DFT results

## CdHgSTe (Pmm2)
PET-MAD-S 1.6 (machine-learned potential) results
Hill-averaged shear modulus GH: 14.87 GPa
Hill-averaged Young's modulus: 40.37 GPa
polycrystalline Poisson's ratio ν (Hill average): 0.357
vL (polycrystal): 3.209 km/s
transverse sound velocity vt of the polycrystalline aggregate: 1.513 km/s
Debye temperature from elastic constants: 162.8 K

## In3Cu5O4 (C2), +2.25% biaxial strain in the (100) plane
PBE results
atomic volume: 18 A^3/atom

## GaIn3N4 (P-43m)
PBE results
incompressibility: 132 GPa

## chalcopyrite CuGaTe2 (I-42d)
PBEsol results
atomic volume: 27 A^3/atom

## Ca2AlTaO6 (P4/mmm)
PBE results
remark: without LO-TO splitting
ω_max(Γ): 790 cm^-1

## Sc4InN5 (Immm), +2.4% uniaxial deformation along [001]
GLLB-SC results
directionally averaged hole effective mass (harmonic mean): 0.534 m_e

## Ta2Al3C4 (P6_3/mmc), +2% strain along [1-100], no Poisson relaxation
PBEsol results
DOS within ~0.4 eV of EF: 0.142 states/eV per atom
ΔE vs. the undeformed cell: 5.895 meV/atom
uniaxial stress (tension positive): 8.321 GPa

## GaBAsSb (P3m1)
SevenNet-l3i5 (machine-learned potential) results
remark: without LO-TO splitting
ω_max(Γ): 661 cm^-1

## Pb2ZrTiO6 (R3m), +0.8% biaxial strain parallel to (0001)
LDA results
average electron effective mass: 1.28 m_e

## MgCuZn4O6 (P3m1)
PBE results
lattice constant a: 3.279 Å
cell parameter along the c axis: 15.81 Å
calculated density: 5.024 g/cc
mean distance to the closest neighbouring atom: 1.990 Å
shortest Mg–neighbor distance in the first coordination shell: 1.978 Å
maximum first-shell Mg–neighbour separation r_max: 2.004 Å

## Sb (Pm-3m), under 1.5 GPa
PBEsol results
atomic volume: 29 A^3/atom
experiment: Sb (Pm-3m) at ambient pressure: volume = 31.55 Å³/atom (diffraction)

## orthorhombic SiS2 (Ibam)
PBE+D3 results
atomic volume: 25 A^3/atom
experiment: volume = 24.96 Å³/atom (diffraction)

## ScGa3O6 (R3)
LDA results
remark: doubtful: it includes the strain energy of another functional's geometry
E_f: -2.5 eV per atom

## NbTa (Pm-3m)
LDA results
atomic volume: 17 A^3/atom

## CdZn3Se4 (Pm)
PBEsol results
calculated density: 5.467 g/cc
mean distance to the closest neighbouring atom: 2.459 Å
lattice constant a: 6.660 Å
unit-cell edge length b: 4.044 Å
cell parameter along the c axis: 7.042 Å
β angle of the conventional unit cell: 90.06 deg

## AuBiCl4 (Cmmm), under 6 GPa
PBE+D3(BJ) results
calculated minimum vertical band gap: 1.134 eV

## Pb2ZrSnO6 (P4/mmm), on the lattice of Ba2ZrSnO6
HSE06@PBE results
calculated minimum vertical band gap: 3.445 eV

## IrMn (C2/m), +1.5% biaxial strain parallel to (001)
PBEsol results
DOS within ~0.4 eV of EF: 0.888 states/eV per atom
highest spin magnetic moment among all atomic sites: 2.782 Bohr magnetons
ΔE vs. the undeformed cell: 7.413 meV/atom
avg. in-plane stress (+ = tension): 6.430 GPa

## HfZrGe2S8 (P422)
PET-MAD-S 1.6 (machine-learned potential) results
remark: without LO-TO splitting
ω_max(Γ): 405 cm^-1

## HfZrGe2O8 (Cm)
PBEsol results
atomic volume: 13 A^3/atom

## face-centered cubic Ru
r2SCAN results
c44: 257.5 GPa
polycrystalline Poisson's ratio ν (Hill average): 0.257
vL (polycrystal): 6.925 km/s
transverse sound velocity vt of the polycrystalline aggregate: 3.960 km/s
Debye temperature from elastic constants: 548.6 K
experiment: Ru (P63/mmc): transverse speed of sound = 3.93 km/s (single crystal, 295 K), Debye temperature = 600 K (0 K); Ru (hcp, P63/mmc): Poisson's ratio = 0.25, longitudinal speed of sound = 6530 m/s (293 K)

## Mo (Im-3m)
r2SCAN results
atomic volume: 16 A^3/atom
experiment: volume = 15.58 Å³/atom (diffraction)

## PbO, sheet
TPSS results
electron affinity χ: 1.8 eV

## CoNiTe2 (P-3m1)
PBE results
lattice constant a: 3.972 Å
cell parameter along the c axis: 5.289 Å
calculated density: 8.566 g/cc
mean distance to the closest neighbouring atom: 2.625 Å
shortest Ni–neighbor distance in the first coordination shell: 2.644 Å
maximum first-shell Ni–neighbour separation r_max: 2.677 Å

## hieratite (K2SiF6)
PBEsol results
calculated minimum vertical band gap: 7.108 eV
experiment: optical gap = 9.6 eV (powder, 7.3 K, exciton peak in synchrotron VUV luminescence excitation spectrum)

## NbPtS4 (P2/m)
GFN1-xTB (tight binding) results
DOS within ~0.2 eV of EF: 0.912 states/eV per atom

## Th2As2SeS (P2_1/m), under 3 GPa
LDA results
calculated band gap: 0.0 eV

## SrHfTa2O8 (Cm), +1.5% biaxial strain in (001), no Poisson relaxation
PBEsol results
remark: doubtful
directionally averaged hole effective mass (harmonic mean): 2.857 m_e

## δ-HfN, -2% uniaxial deformation along [001]
LDA results
DOS within ~0.2 eV of EF: 0.300 states/eV per atom
mean Fermi velocity ⟨vF⟩: 10.92 10⁵ m/s

## Bi2PbSnO6 (R-3)
LAK results
remark: doubtful
directionally averaged hole effective mass (harmonic mean): 1.196 m_e

## Cu3CSe (Amm2), +0.8% uniaxial deformation along [010]
PBE results
DOS within ~0.2 eV of EF: 0.496 states/eV per atom
ΔE vs. the undeformed cell: 0.176 meV/atom
uniaxial stress (tension positive): 0.371 GPa

## V6Co6C (Fd-3m)
PBE results
E_f: -0.2 eV per atom